Formula	Symmetry	System	Theory	Remark	Result	experiment
W3MoGe4Si4	P4mm	neutral Ge vacancy (next to 1 Mo, 5 Si and 4 W), 48-atom cell	PBEsol	-	density of electronic states g(E) within roughly 0.4 eV on either side of the Fermi level 0.270 states/eV per atom	-
orthorhombic CdHg$_{3}$STe$_{3}$	#38	In-for-Cd substitution, sublattice concentration 1/4	PET-OMat-S (machine-learned potential)	-	energy of substitution 0.28 eV	-
tetragonal WVO$_{4}$	#109	(110) surface, film thickness 9.4 Å	r2SCAN+D3(BJ)	-	surface energy γ 1.44 J m-2	-
tetragonal InAl$_{5}$	#123	neutral vacancy on the Al sublattice (site 3 of 3), 54-atom cell, In-rich growth conditions	HSE06	doubtful: it includes the strain energy of another functional's geometry	formation enthalpy 0.29 eV	-
Al2O3	Pbcn	Au substituting for Al, 1 in 16	r2SCAN+rVV10	-	calculated widest band gap in the vicinity of the Fermi level 2.905 eV; calculated HOMO-LUMO energy gap ΔE$_{HL}$ 1.117 eV	undoped Al2O3 (phase not stated): band gap 9.2 eV
monoclinic Co$_{2}$AgCu$_{2}$Al$_{5}$	#8	-	r2SCAN	-	cell length a 12.09 angstrom; cell parameter along the b axis 4.020 angstrom; lattice parameter c 6.663 angstrom	-
MgHgSe2	I-42d	(110) surface, 4.2 Å film	HSE12	-	calculated band-gap energy 3.11 eV	-
Ag4TeO5	I4/m	-	HSE06	doubtful: it includes the strain energy of another functional's geometry	formation enthalpy -0.40 eV atom⁻¹	-
trigonal Y$_{3}$Zn$_{2}$Ag	#164	-	r2SCAN	-	formation enthalpy -0.38 eV atom⁻¹	-
Cr2FeGaN	P4/mmm	neutral Cr-on-Fe antisite, 30-atom cell, from the pure elements	r2SCAN+rVV10	doubtful: the cells may differ in a second way, such as a distortion that only some of them made, so their differences needn't come from the stated change	formation enthalpy -0.21 eV	-
tetragonal ordered Zr$_{0.8}$Ti$_{0.2}$N	#87	-	MACE-MPA-0 (machine-learned potential)	-	formation enthalpy -1.71 eV atom⁻¹	-
monoclinic W$_{3}$SeO$_{12}$	#5	-	PBEsol	-	cell volume per atom 11.0 Å³ per atom	-
cubic PtGeTe	#198	neutral vacancy on the Te sublattice, 24-atom supercell, referenced to the pure elements	SOGGA	doubtful: it includes the strain energy of another functional's geometry	formation enthalpy 2.87 eV	-
tetragonal TiRu$_{5}$Al$_{4}$	#123	neutral vacancy on the Ru sublattice (site 1 of 3), 40-atom host supercell	HSE06	doubtful	density of electronic states g(E) within roughly 0.4 eV on either side of the Fermi level 0.456 states/eV per atom	-
tetragonal Pt$_{4}$Cu$_{5}$	#139	(001) surface, film thickness 5.7 Å	HSE06	-	E$_{vac}$ − E$_{F}$ 5.23 eV	-
hexagonal ZrZn$_{3}$	#194	(0001) surface, film thickness 6.5 Å	r2SCAN+SOC	-	E$_{vac}$ − E$_{F}$ 4.10 eV	-
orthorhombic CoGa$_{2}$	#70	-	MACE-MPA-0 (machine-learned potential)	-	Voigt–Reuss–Hill shear modulus 52.76 GPa; Young's modulus (Voigt–Reuss–Hill average) 136.2 GPa; Hill-averaged Poisson ratio 0.291; v$_{L}$ (polycrystal) 4.783 km s⁻¹; transverse sound velocity v$_{t}$ of the polycrystalline aggregate 2.599 km s⁻¹; Debye temperature from elastic wave velocities 357.7 K	-
NbCu2	I4/mmm	(110) surface, 9.6 Å film	r2SCAN	-	surface energy γ 2.04 J m-2	-
tetragonal MgTi$_{2}$Pt$_{2}$	#127	(100) surface, film thickness 7.5 Å	PBEsol	-	density of electronic states g(E) within roughly 0.2 eV on either side of the Fermi level 1.430 states/eV per atom	-
orthorhombic CaPdAs$_{2}$	#63	(001) surface, film thickness 9.3 Å	optB88-vdW	doubtful: it includes the strain energy of another functional's geometry	surface energy γ 0.77 J m-2	-
monoclinic HfGeN$_{2}$O	#8	C-for-N substitution (next to 2 Ge and 1 Hf), sublattice concentration 1/14	r2SCAN	doubtful: two programs disagree under PBEsol	largest local spin magnetic moment μ$_{spin}$ 0.552 μ_B	-
RuIrCuAl	P4mm	(110) surface, 6.1 Å film	HSE06	-	density of electronic states g(E) within roughly 0.2 eV on either side of the Fermi level 0.588 states/eV per atom	-
tetragonal MnFeIr$_{6}$	#123	-	PBEsol	doubtful	magnetocrystalline anisotropy energy E$_{MCA}$ (positive favors an easy axis) -0.422 meV/atom; magnetocrystalline anisotropy energy density (positive for an easy axis) -5.076 MJ/m³	-
trigonal BaTa$_{2}$O$_{6}$ (barium metatantalate)	#162	(11$\bar{2}$0) surface, film thickness 10.7 Å	PBEsol	-	valence band maximum below the vacuum level 7.14 eV	-
tetragonal YPt$_{2}$B$_{2}$C (yttrium platinum borocarbide)	#139	neutral vacancy on the C sublattice, 30-atom supercell, referenced to the pure elements	vdW-DF2	-	formation enthalpy 1.81 eV	-
tetragonal TiV	#129	Hf-for-Ti substitution, sublattice concentration 1/16	HSE06	-	energy of substitution 0.18 eV	-
monoclinic WCr$_{5}$	#12	-	optPBE-vdW	-	density of electronic states g(E) within roughly 0.2 eV on either side of the Fermi level 0.709 states/eV per atom	-
rhombohedral Li$_{3}$MoO$_{3}$F$_{3}$	#146	neutral vacancy on the Li sublattice (site 2 of 3), 40-atom host supercell	LDA	-	total spin magnetic moment of the cell 1 μ_B; largest local spin magnetic moment μ$_{spin}$ 0.170 μ_B	-
cubic CdO2	Pa-3	-	AM05	-	calculated widest band gap in the vicinity of the Fermi level 1.321 eV; calculated HOMO-LUMO energy gap ΔE$_{HL}$ 1.321 eV	-
tetragonal BaZrO$_{3}$ (barium zirconate)	#140	-	WC	-	calculated widest band gap in the vicinity of the Fermi level 3.046 eV; calculated HOMO-LUMO energy gap ΔE$_{HL}$ 3.046 eV	BaZrO3 (Pm-3m): band gap 4.97 eV (powder, 295 K, diffuse reflectance)
Ag7Cu2	C2/m	(100) surface, 4.3 Å film	LDA	doubtful	density of electronic states g(E) within roughly 0.2 eV on either side of the Fermi level 0.342 states/eV per atom	-
cubic ScAgZn$_{2}$	#225	(110) surface, film thickness 4.5 Å	HSE12s	-	E$_{vac}$ − E$_{F}$ 3.93 eV	-